DFT results

With PBEsol, we obtain for HfSiO4(1 1 0) (F-43m) (11.7-Å-thick slab) a surface energy γ of 1.58 J/m^2.

With HSE06@PBE, we obtain for HfNF(1 1 0) (F-43m) (16.3-Å-thick slab) a valence band maximum below the vacuum level of 5.78 eV.

With PBEsol, we obtain for β-Ge3N4(0001) (P63/m) (6.2-Å-thick slab) a ⟨d_NN⟩ of 1.799 Å, a slab thickness d between the centres of the outermost atoms of 5.308 Å and a minimum interatomic distance of 1.751 Å.

With PBEsol, we obtain for YNbO4(0 0 1) (P2/c) (10.5-Å-thick slab) a valence band maximum below the vacuum level of 7.21 eV.

With PW91, we obtain for fcc Pd(0 0 1) (3.9-Å-thick slab) (remark: doubtful: it includes the strain energy of another functional's geometry) a surface energy γ of 1.49 J/m^2. Measurements on Pd (fcc, Fm-3m) find a mean surface energy of 2.1 J/m².

Calculations on the (10-10) surface of wurtzite SnC (P63mc) (12.3 Å film, hydrogen-capped) with PBEsol yield a conduction band minimum below the vacuum level of 2.80 eV.

Calculations on PdSi(0 0 1) (P4/nmm) (20.1-Å-thick slab) with PBE yield a surface energy γ of 0.96 J/m^2.

With r2SCAN, we obtain for a neutral Mo-on-Ti antisite in TiMoS2Se2 (P3m1) (24-atom cell, from the pure elements) (remark: doubtful: it includes the strain energy of another functional's geometry) an E_form of 1.90 eV.

With PBE, we obtain for Ti4CrMoN6 (C2/m) (remark: doubtful: it includes the strain energy of another functional's geometry) a formation energy from the elements of -1.24 eV/atom.

With r2SCAN, we obtain for Ge substituting for Bi (site 2 of 3) in a sheet of In2SbBi (1 in 6) (remark: doubtful: it includes the strain energy of another functional's geometry) a substitution energy E_sub of 1.03 eV.

Calculations on SnSi6C7 (R3m) with PBE+D3(BJ) yield a calculated largest energy gap near the Fermi level of 0.849 eV and a calculated HOMO-LUMO gap of 0.849 eV.

With PET-MAD-S 1.6 (machine-learned potential), we obtain for Ti2Pt2GeSi (R3m) a Hill shear modulus of 68.69 GPa, an aggregate Young's modulus Y (VRH) of 181.4 GPa, a C11 of 269.6 GPa, a C12 of 122.9 GPa, a C13 of 112.2 GPa and a C33 of 281.1 GPa.

With LDA, we obtain for Hf2ZrTiO8 (I-4) a mass per unit volume of 8.239 g/cm³, a ⟨d_NN⟩ of 1.961 Å, a cell parameter a of 4.964 Å, a unit-cell parameter c of 10.21 Å, a mean Hf–neighbor distance (4 nearest neighbors) of 2.086 Å and a mean Zr–neighbor distance (4 nearest neighbors) of 2.043 Å.

With PET-OMAD-S (machine-learned potential), we obtain for V_{Lu}^0 in fluorite-type LuH2 (24-atom simulation cell, H-rich chemical potentials) an E_form of 1.09 eV.

Calculations on V_{O}^0 (next to 1 Sn and 1 Zr) in Ba2ZrSnO6 (P4/mmm) (supercell size: 30 atoms, reference: pure elements) with LDA (remark: doubtful: it includes the strain energy of another functional's geometry) yield an E_form of 4.68 eV.

With PBE, we obtain for In3Ga2As3Sb2(11-20) (R3m) (8.8-Å-thick slab) a surface energy γ of 0.37 J/m^2.

Calculations on a neutral P interstitial in Ga4P3As (Amm2) (32-atom cell) with WC yield a calculated HOMO-LUMO gap of 0.000 eV.

With SCAN, we obtain for Ga3Al2AsSb4(0 1 0) (Cm) (6.4-Å-thick slab) a WF of 4.94 eV.

Calculations on N_{i}^0 in gamma-MoC (P-6m2) (36-atom simulation cell, Mo-rich chemical potentials) with r2SCAN yield an E_form of 3.37 eV.

Calculations on β-SbO2 with PBE+D3(BJ) (remark: doubtful: it includes the strain energy of another functional's geometry) yield a formation energy from the elements of -1.46 eV/atom. When SbO2 (Pna21) is measured, the formation enthalpy is -453.6 kJ/mol (298 K, Kubaschewski thermochemical tables).

Calculations on Li substituting for Mg (site 2 of 2) in Mg2CdZn3O6 (Cm) (1 in 6) with r2SCAN yield a substitution energy E_sub of 3.54 eV.

With PBEsol, we obtain for Ag4SO (P-43m) a mean atomic volume of 20.8 Å3/atom.

Calculations on Mg2SnZrO6 (I4/m) with r2SCAN yield a formation energy from the elements of -2.53 eV/atom.

With rVV10, we obtain for Br_{Se} (next to 2 Ge and 1 Sn) in SnGe3SSe3 (Pm) (1 of 12 replaced) a substitution energy E_sub of -0.01 eV.

With PBEsol, we obtain for Fe_{In} in PdIn (Pm-3m) (1 of 16 replaced) a substitution energy E_sub of 1.44 eV.

With HSE06+D3(BJ)-ATM, we obtain for the (001) surface of SrSi2 (P4332) (8.1 Å film) a calculated band gap of 0.00 eV. Experimentally, bulk SrSi2 (P4132) has a band gap of 0.04 eV (infrared optical conductivity).

With PBE, we obtain for a neutral Zr vacancy (site 1 of 2) in a sheet of HfZr2TaS8 (24-atom cell) a WF of 6.63 eV.

With r2SCAN+rVV10, we obtain for a sheet of CdCl2 (P-4m2) (5 layers) (remark: doubtful: the cell may not be fully relaxed) a calculated minimum direct energy gap of 3.575 eV. In the lab, bulk CdCl2 (R-3m) shows a band gap of 6.4 eV (single crystal, near-normal-incidence reflectance).

With AM05, we obtain for Ga_{Al}^0 in Ga3AlN4 (P-43m) (supercell size: 32 atoms, reference: pure elements) (remark: doubtful: it includes the strain energy of another functional's geometry) an E_form of 1.66 eV.

Calculations on Nb_{Ti} in Ta2TiC3 (I4/mmm) (1 of 5 replaced) with PBEsol yield a cell parameter a of 3.118 Å, a unit-cell parameter c of 13.23 Å, an avg. dopant–NN distance (6 neighbors) of 2.225 Å and a ΔV/V (per-atom volumes) of 0.605 %.

Calculations on a neutral Si vacancy (site 3 of 3) in Sn2Si3C2Ge3 (P1) (30-atom cell) with PBE yield a greatest distance moved by any host atom of 1.911 Å.

With PET-OMat-S+D3(BJ) (machine-learned potential), we obtain for In3AlP4(11-20) (P3m1) (10.2-Å-thick slab) a surface energy γ of 0.77 J/m^2.